* tantalum indium silicide Ta₁₁InSi₂₄ (C2): DFT (r2SCAN) atomic volume 14.6 A^3/atom
* Bi4GeSe7 (P-3m1), interstitial Zn: the study of a defect (r2SCAN+rVV10, against HSE06's band edges) defect formation energy (DFE) with E_F at the center of the band gap, under defect-favoring growth conditions 0.49 eV, energy to form the interstitial from its elemental reservoir at a mid-gap Fermi level -0.69 eV
* B₂S₄Sr (P2₁/c): hybrid DFT (HSE06) atomic volume 19.0 A^3/atom; vs observed: volume = 18.67 Å³/atom (diffraction)
* calcium zinc oxide Ca₅ZnO₆ (P4/mmm): DFT (r2SCAN) calculated density 3.81 g/cm3, energy of cohesion 5.31 eV/atom
* Nd-Rh-In compound Nd₂Rh₄In₃ (Cmce), (111) surface: DFT (r2SCAN) workfunction 3.43 eV
* titanium germanide TiGe (P2₁3), no spin: DFT (r2SCAN) ΔH_f -0.46 eV/atom
* Ce-Ni-Sn compound CeNi₂Sn₂ (P4/nmm): DFT (r2SCAN) maximum local magnetic moment 0.96 Bohr magnetons, J_s 0.00 T, abs((N_↑ − N_↓)/(N_↑ + N_↓)) at E_F 0.00 %, FM stabilisation energy against the most favourable competing order -9 meV per magnetic atom
* O₅SSn (C2/c): an optimally tuned hybrid with spin-orbit coupling calculated bandgap energy 6.29 eV
* silver mercury indium selenide AgHg₂InSe₄ (I4̄): r2SCAN+rVV10 bulk modulus 52 GPa
* Ca2SbH (P4/nmm), (001) surface: DFT (r2SCAN) γ_surf 0.49 J m⁻²
* NbMnCo4 (F-43m): DFT (r2SCAN) ΔH_f -0.13 eV/atom
* tantalum nickel selenide Ta₂NiSe₇ (C2/m): r2SCAN+rVV10 sliding energy barrier 4.64 meV/Å², interlayer sliding barrier (at the harder gap if there are two) 4.64 meV/Å²
* Ta-Ni-Al compound Ta₄NiAl (P4/mcc), (102) surface, no spin: DFT (r2SCAN) γ_surf 2.91 J m⁻²
* InS (P63/mmc): r2SCAN+rVV10 ΔH_f -0.69 eV/atom; vs observed: InS (Pnnm): formation enthalpy = -33.6 kcal/mol (298 K, combustion calorimetry)
* AsB₂₄Ti₁₁ (R3̄m): DFT (r2SCAN) atomic volume 8.7 A^3/atom
* Ti4SnO10 (P42/mnm): G0W0@r2SCAN calculated E_g,dir − E_g (G0W0, no excitonic effects) 0.00 eV